First-principles data

GeCr2SiTe6 (No. 146), two-dimensional crystal, 1 layer by PBE+D3(BJ) -> mean nearest-neighbour distance 2.556 angstrom, vertical height h between the lowest and highest atoms 3.455 angstrom, unit-cell edge length a 6.771 angstrom
rocksalt cadmium(II) sulfide (No. 225) by DFT-PBEsol -> unit-cell edge length a 5.405 angstrom; vs experiment: a = 5.464 Å (powder)
zincblende gallium(III) arsenide (110) (No. 216), 8.0 Å film by rev-vdW-DF2 -> conduction band minimum below the vacuum level 4.16 eV; vs experiment: electron affinity 4.07 eV (single crystal, (110) face, photoelectric threshold minus gap)
CoNiAsSb (No. 156) by DFT (LDA) -> density of states within about 0.2 eV of the Fermi energy 0.621 states/eV per atom, mean Fermi velocity ⟨v_F⟩ 4.680 10⁵ m/s
Ga3P2As (P3m1), (11-20) surface, 3.9 Å film by DFT-PBEsol -> theoretical E_g (direct) 1.921 eV
Zr3Co2Ni2Si5 (No. 25), Fe replacing Co (next to 6 Si and 2 Zr), 1 in 4 by RPBE (remark: doubtful: it includes the strain energy of another functional's geometry) -> substitutional energy 0.47 eV
In2Al2As3Sb (No. 25) by DFT (LDA) -> effective mass of electrons 0.05 m_e
Ga3AsSb2 (11-20) (No. 156), 8.6 Å film by PET-OMat-S (machine-learned potential) -> E_surf 0.43 J m-2
hexagonal diplatinum silicide (10-10), 22.5 Å film by DFT-r2SCAN -> E_surf 1.53 J m-2
Al4As3P (No. 215) by DFT (LDA) -> Hill-averaged shear modulus G_H 42.96 GPa, E_VRH 108.9 GPa, highest zone-center phonon frequency of the computed cell 406.0 cm⁻¹, mixing energy relative to AlAs and AlP in the F-43m structure 4.043 meV per atom, Poisson's ratio from the Hill-averaged bulk and shear moduli 0.268, Vickers hardness H_V from an empirical formula 6.487 GPa
TaWS3Te (P3m1), neutral Te vacancy, 24-atom cell, from the pure elements by optB88-vdW (remark: doubtful: it includes the strain energy of another functional's geometry) -> E_f 1.48 eV
YCu2 (100) (No. 74), 4.2 Å film by DFT (LDA) (remark: doubtful: it includes the strain energy of another functional's geometry) -> E_surf 1.68 J m-2